First-principles data

- NbTa₂TiC₄ (Cm), -3% biaxial strain in the (010) plane: DFT-PBE volume 10.6 Å³ per atom
- ordered Ge₀.₂₅Si₀.₇₅C (P3m1), -0.5% biaxial strain in the (0001) plane: DFT (LDA) volume 10.5 Å³ per atom
- LiGaS2 (P21), +2.4% uniaxial strain along [100]: DFT-PBEsol volume 20.5 Å³ per atom [experimental value: unstrained LiGaS2 (Pna21): volume 19.90 Å³/atom (diffraction)]
- Al2PAs (Pm), +0.8% uniaxial strain along [010]: GFN1-xTB (tight binding) volume 21.5 Å³ per atom
- AlB₃P₄ (P4̄3m): DFT-r2SCAN volume 13.9 Å³ per atom
- Ge-IV: TPSS volume 21.7 Å³ per atom [experimental value: Ge (Fd-3m): volume 22.63 Å³/atom (diffraction)]
- CdZnSn2O6 (R3), R3 order with 46% unlike pairs: DFT-PBEsol volume 12.1 Å³ per atom
- TiFeO2F2 (C2/c): PBE+U volume 11.9 Å³ per atom
- CrLa₂MgO₆ (R3̄): SevenNet-l3i5 (machine-learned potential) volume 12.1 Å³ per atom
- zinc-blende Si₀.₅Sn₀.₅: DFT (LDA) volume 26.8 Å³ per atom
- MgCdZn2S4 (Amm2), +2.4% biaxial strain in the (010) plane: DFT-PBEsol volume 22.0 Å³ per atom
- AlWTiC (P3̄m1): DFT-PBE volume 13.5 Å³ per atom